{"compound": "Sr3GeN3", "space_group": "R-3", "method": "hybrid DFT (HSE06)", "remark": "doubtful", "theoretical widest gap near the Fermi level [eV]": 0.791}
{"compound": "ZrGeSSe3", "space_group": "Cmc2_1, No. 36", "method": "HISS", "theoretical widest gap near the Fermi level [eV]": 1.577, "theoretical gap between filled and empty levels [eV]": 1.577}
{"compound": "ZnN6", "space_group": "C2, No. 5", "system": "carbon at the nitrogen position (C(N)) (site 6 of 8), 2.08% C", "method": "HISS", "remark": "doubtful: the cell isn't fully relaxed", "theoretical widest gap near the Fermi level [eV]": 3.418, "theoretical gap between filled and empty levels [eV]": 3.418, "net spin moment of the cell [μB]": 1, "largest spin moment on one atom [μB]": 0.376}
{"compound": "TiZrPb2O6", "space_group": "Cm, No. 8", "method": "GW (G0W0 from r2SCAN)", "theoretical widest gap near the Fermi level [eV]": 3.847, "theoretical gap between filled and empty levels [eV]": 3.847}
{"compound": "Cu3PSe4", "space_group": "Pmn2_1, No. 31", "method": "HSEsol", "theoretical widest gap near the Fermi level [eV]": 1.013, "theoretical gap between filled and empty levels [eV]": 1.013, "experiment": "band gap 1.35 eV (optical band gap)"}
{"compound": "KB2SbO6", "space_group": "R-3", "system": "Ti substituting for Sb, 1 in 4", "method": "HISS", "theoretical widest gap near the Fermi level [eV]": 5.095, "theoretical gap between filled and empty levels [eV]": 0.488, "net spin moment of the cell [μB]": 1, "largest spin moment on one atom [μB]": 0.118}
{"compound": "Na2SrPbCl6", "space_group": "R3", "system": "neutral H interstitial, 40-atom cell", "method": "r2SCANh", "theoretical widest gap near the Fermi level [eV]": 3.533, "theoretical gap between filled and empty levels [eV]": 1.841, "net spin moment of the cell [μB]": 1, "largest spin moment on one atom [μB]": 0.326}
{"compound": "MgCd3Te4", "space_group": "I-42m", "method": "hybrid DFT (HSE06)", "theoretical widest gap near the Fermi level [eV]": 1.938, "theoretical gap between filled and empty levels [eV]": 1.938}
{"compound": "SnS2", "space_group": "R-3m, No. 166", "method": "HSE06+D3(BJ)", "theoretical widest gap near the Fermi level [eV]": 2.296, "theoretical gap between filled and empty levels [eV]": 2.296, "experiment": "SnS2 (P-3m1): band gap 2.14 eV (300 K, optical absorption)"}
{"compound": "M'-TaGdO4", "system": "titanium at the gadolinium position (Ti(Gd)), 1 in 4", "method": "hybrid DFT (HSE06)", "remark": "doubtful", "theoretical widest gap near the Fermi level [eV]": 2.859}
{"compound": "skippenite (Bi2Se2Te)", "system": "ruthenium at the bismuth position (Ru(Bi)), 1 in 14", "method": "hybrid DFT (HSE06)", "remark": "doubtful", "theoretical widest gap near the Fermi level [eV]": 0.895, "theoretical gap between filled and empty levels [eV]": 0.895, "largest spin moment on one atom [μB]": 0.687, "experiment": "undoped Bi2Se2Te (alloy, R-3m): band gap 0.25 eV (ARPES at 10-80 K)"}
{"compound": "WZn2O4", "space_group": "C2/c, No. 15", "method": "DFT (r2SCAN)", "theoretical widest gap near the Fermi level [eV]": 1.438, "theoretical gap between filled and empty levels [eV]": 1.438}
{"compound": "KGeVCl6", "space_group": "P312, No. 149", "system": "neutral chlorine self-interstitial (Cl(i)), 27-atom cell", "method": "r2SCAN+D3(BJ)-ATM", "theoretical widest gap near the Fermi level [eV]": 0.917, "theoretical gap between filled and empty levels [eV]": 0.302}
{"compound": "ZnMg2O3", "space_group": "Ama2, No. 40", "method": "DD-RSH-CAM", "theoretical widest gap near the Fermi level [eV]": 6.072, "theoretical gap between filled and empty levels [eV]": 6.072}
{"compound": "chalcopyrite CdGeP2", "system": "tin at the phosphorus position (Sn(P)), 1 in 16", "method": "hybrid DFT (HSE06)", "remark": "doubtful", "theoretical widest gap near the Fermi level [eV]": 0.379, "experiment": "undoped CdGeP2 (chalcopyrite, I-42d): band gap 1.8 eV (298 K)"}
{"compound": "BeCd4Te5", "space_group": "Cm", "system": "Sb substituting for Te (next to 1 Be), 1 in 15", "method": "hybrid DFT (HSE06)", "theoretical widest gap near the Fermi level [eV]": 1.498, "theoretical gap between filled and empty levels [eV]": 0.000}
{"compound": "Au4Hf2ZrSn4", "space_group": "I-42m", "method": "r2SCAN+rVV10", "theoretical widest gap near the Fermi level [eV]": 0.518, "theoretical gap between filled and empty levels [eV]": 0.518}
{"compound": "Sb4SSeTe4", "space_group": "R3m, No. 160", "method": "HSE06+D3(BJ)", "theoretical widest gap near the Fermi level [eV]": 0.249, "theoretical gap between filled and empty levels [eV]": 0.249}
{"compound": "LiIO3", "space_group": "P3, No. 143", "system": "cadmium at the lithium position (Cd(Li)), 1 in 6", "method": "WC", "remark": "doubtful: the moment doesn't fit the electron count, so bands are partly filled on this k-mesh", "theoretical widest gap near the Fermi level [eV]": 3.228, "theoretical gap between filled and empty levels [eV]": 0.000, "experiment": "undoped LiIO3 (P63): band gap 4.43 eV (experimental indirect gap at room temperature)"}
{"compound": "Ag3RbTe2", "space_group": "P-3m1, No. 164", "method": "DFT (r2SCAN)", "theoretical widest gap near the Fermi level [eV]": 1.940, "theoretical gap between filled and empty levels [eV]": 1.940}
{"compound": "NbCs2SBr5", "space_group": "I4mm, No. 107", "system": "neutral missing cesium atom (V(Cs)), 36-atom cell", "method": "hybrid DFT (HSE06)", "theoretical widest gap near the Fermi level [eV]": 2.421, "theoretical gap between filled and empty levels [eV]": 0.000}
{"compound": "GeSi5", "space_group": "P2, No. 3", "method": "HISS", "theoretical widest gap near the Fermi level [eV]": 1.283, "theoretical gap between filled and empty levels [eV]": 1.283}
{"compound": "Zn3S2Te", "space_group": "R3m, No. 160", "method": "PBEsol+D3(BJ)", "theoretical widest gap near the Fermi level [eV]": 0.266, "theoretical gap between filled and empty levels [eV]": 0.266}
{"compound": "Ba2GeP2", "space_group": "P21/c", "system": "Al substituting for Ge, 1 in 8", "method": "M11", "remark": "doubtful", "theoretical widest gap near the Fermi level [eV]": 4.394, "theoretical gap between filled and empty levels [eV]": 4.394}
{"compound": "Al6GaAs7", "space_group": "R3, No. 146", "system": "neutral missing aluminum atom (V(Al)) (site 2 of 2), 56-atom cell", "method": "hybrid DFT (HSE06)", "theoretical widest gap near the Fermi level [eV]": 1.093, "theoretical gap between filled and empty levels [eV]": 0.622, "net spin moment of the cell [μB]": 3, "largest spin moment on one atom [μB]": 0.346}
{"compound": "FeTlF6", "space_group": "R-3, No. 148", "system": "neutral lithium interstitial (Li(i)), 32-atom cell", "method": "hybrid DFT (HSE06)", "theoretical widest gap near the Fermi level [eV]": 3.659, "theoretical gap between filled and empty levels [eV]": 0.000, "net spin moment of the cell [μB]": 19, "largest spin moment on one atom [μB]": 4.285}
{"compound": "alpha-cristobalite GeO2", "space_group": "P4_12_12, No. 92", "system": "nickel at the germanium position (Ni(Ge)), 1 in 8", "method": "CAM-B3LYP", "theoretical widest gap near the Fermi level [eV]": 4.762, "theoretical gap between filled and empty levels [eV]": 4.762, "net spin moment of the cell [μB]": 4, "largest spin moment on one atom [μB]": 2.227, "experiment": "undoped GeO2 (rutile, P42/mnm): optical gap 5.35 eV (direct-allowed transition)"}
{"compound": "K2TeI4", "space_group": "I4/mmm", "method": "DFT-PBEsol", "theoretical widest gap near the Fermi level [eV]": 1.318, "theoretical gap between filled and empty levels [eV]": 1.318}
{"compound": "ε-MoO3", "method": "hybrid DFT (HSE06)", "theoretical widest gap near the Fermi level [eV]": 3.066, "theoretical gap between filled and empty levels [eV]": 3.066, "experiment": "MoO3 (Pnma): optical gap 3.05 eV (direct edge, optical spectra)"}
{"compound": "Zr2La2O7 pyrochlore", "system": "titanium at the lanthanum position (Ti(La)), 1 in 8", "method": "DD-r2SCANH", "theoretical widest gap near the Fermi level [eV]": 3.626, "theoretical gap between filled and empty levels [eV]": 3.626, "net spin moment of the cell [μB]": 1, "largest spin moment on one atom [μB]": 0.848}
{"compound": "Zn5Cd2Te7", "space_group": "P1, No. 1", "system": "mercury at the zinc position (Hg(Zn)) (site 2 of 5), 1 in 10", "method": "HSEsol", "theoretical widest gap near the Fermi level [eV]": 1.596, "theoretical gap between filled and empty levels [eV]": 1.596}
{"compound": "GaInTe3", "space_group": "P2_1/c, No. 14", "system": "zinc at the gallium position (Zn(Ga)), 1 in 8", "method": "hybrid DFT (HSE06)", "theoretical widest gap near the Fermi level [eV]": 1.292, "theoretical gap between filled and empty levels [eV]": 0.000}